PBE+D3(BJ) predicts that MoSTe (R3m, No. 160) (+3% isotropic strain within the (0001) plane) has a strain normal to the (0001) plane of -1.891 %.
DFT (PBEsol) predicts that hexagonal LiO (P63/mmc) (-0.5% uniaxial strain along [11-20]) (remark: without LO-TO splitting) has a highest zone-center phonon frequency of 829 cm⁻¹. As measured, unstrained LiO (P63/mmc) has a highest zone-centre phonon of 790 cm⁻¹ (powder, Raman).